Computed values

Within HSE12s, RuO2 in P42/mnm is found to have a volume of 10 Å³/atom. Experimentally, it has a volume of 10.45 Å³/atom (diffraction).

WVO2 in R-3m, #166 was studied in SevenNet-l3i5 (machine-learned potential) (remark: without LO-TO splitting), where its top optical phonon equals 1267 cm-1.

Within HSE12+SOC, yttrium sulfide in R-3, #148 (on the lattice of Sc2S3) is found to have a calculated smallest direct gap of 3.552 eV. In experiments on unstrained Y2S3 (monoclinic, P21/m), the band gap is 2.58 eV.

W4S5Se3 in P3m1, #156 (at 1 GPa) was studied in r2SCAN+D3(BJ), where its change in volume equals -2.019 %.

Y4SbP2Se in P2/m, #10 was studied in MACE-MPA-0 (machine-learned potential), where its shear modulus (Hill average) equals 50.33 GPa, its Young's modulus (Hill average) equals 123.7 GPa, its Poisson's ratio (Hill average) equals 0.229, its longitudinal speed of sound in a polycrystal equals 5.261 km/s, its transverse speed of sound in a polycrystal equals 3.121 km/s and its elastic Debye temperature equals 352.7 K.

Within rev-vdW-DF2, Y4AsBi2Sb in Cmmm (remark: doubtful: it includes the strain energy of another functional's geometry) is found to have an energy of formation of -1.1 eV/atom.

TlAgSe2 in R-3m, #166 (+1.2% biaxial strain in the (11-20) plane) was studied in mBEEF, where its volume equals 24 Å³/atom. Measurements on unstrained TlAgSe2 (P-31m) find a volume of 28.01 Å³/atom (diffraction).

Within PBEsol, R-niobium pentoxide (+2% uniaxial strain along [010], other dimensions held) (remark: without LO-TO splitting) is found to have a top optical phonon of 786 cm-1. As measured, unstrained Nb2O5 (N, C2/m) has a highest zone-centre phonon of 995 cm⁻¹ (298 K).

Within SCAN, NaRbKAs in F-43m is found to have a volume of 33 Å³/atom.

MoWTaHf in Cmm2, #35 was studied in r2SCAN+SOC, where its energy of formation equals 0.1 eV/atom.

Within r2SCAN, Al4N2PAs in I-42m, #121 is found to have a density of states within about 0.2 eV of the Fermi level of 0.122 states/eV per atom.

Al5InAs6 in P3m1, #156 was studied in HSE06, where its energy of formation equals -0.6 eV/atom.

TaMo2VS8 in Pmm2, #25 (+4.5% shear strain between [010] and [100]) was studied in rVV10, where its calculated band gap equals 0.0 eV.

InCoPdSc in F-43m, #216 was studied in PBEsol, where its elastic constant C12 equals 116.3 GPa, its elastic constant C44 equals 77.75 GPa, its largest spin moment on one atom equals 0.889 μB, its Poisson's ratio (Hill average) equals 0.333, its longitudinal speed of sound in a polycrystal equals 4.860 km/s and its transverse speed of sound in a polycrystal equals 2.434 km/s.

ZnSnSe2 in R3m, #160 (at 2 GPa) was studied in vdW-DF2, where its lowest optical phonon at the zone centre (negative if imaginary) equals 31.88 cm⁻¹.

FeRe3B4 in Pm, #6 was studied in BEEF-vdW (remark: doubtful), where its volume equals 10 Å³/atom.

CuPtSr2P2 in Amm2, #38 was studied in LDA (remark: doubtful), where its density of states within about 0.4 eV of the Fermi level equals 0.293 states/eV per atom.

Within PBEsol, CdInYLa in F-43m, #216 is found to have an energy of formation of -0.4 eV/atom.

Within PET-OMat-S (machine-learned potential), SrAuZn3 in Fmm2 is found to have a volume of 21 Å³/atom.

Within HSE06, In4GaAsSb4 in Imm2 is found to have a calculated band gap of 0.2 eV.

Within optB86b-vdW, In4Cu2Ni in R-3m, #166 is found to have a density of states within about 0.2 eV of the Fermi level of 0.431 states/eV per atom.

chalcopyrite silver gallium telluride (+1.5% biaxial strain in the (110) plane) was studied in HSE06, where its calculated smallest direct gap equals 1.141 eV, its energy relative to the unstrained cell equals 3.370 meV/atom and its mean in-plane stress, positive in tension equals 1.152 GPa. In experiments on unstrained AgGaTe2 (chalcopyrite, I-42d), the band gap is 1.32 eV (direct).

Within HSE06+D3(BJ), Hf2TiSe3Te3 in P3m1 (at 1 GPa) is found to have a volume of 24 Å³/atom.

Rb3CsO4 in C2, #5 was studied in PBEsol (remark: doubtful), where its hole mass (harmonic mean over directions) equals 6.809 m_e.

Within PBEsol, Ba4S3Se in Pm-3m, #221 is found to have a volume of 33 Å³/atom.

AlIn3P3Sb in Pmm2, #25 (+3% biaxial strain in the (100) plane) was studied in r2SCAN50, where its calculated band gap equals 3.0 eV.

BaKAs in F-43m, #216 was studied in DD-r2SCANH, where its calculated smallest direct gap equals 2.305 eV.

Within rVV10, Sb3AsO4F4 in P1, #1 is found to have a lowest optical phonon at the zone centre (negative if imaginary) of 64.06 cm⁻¹.

Rh3NaB in P6/mmm, #191 was studied in PET-OMAD-S (machine-learned potential), where its volume equals 14 Å³/atom.

Within HSE06, Ta7Nb in P4/mmm, #123 is found to have a lowest optical phonon at the zone centre (negative if imaginary) of 88.65 cm⁻¹.

SnNiCu2 in P4/mmm, #123 was studied in HSE12s, where its calculated band gap equals 0.0 eV.

Within PET-OMat-S (machine-learned potential), Ga5N3P2 in R3m is found to have a lowest optical phonon at the zone centre (negative if imaginary) of 58.93 cm⁻¹.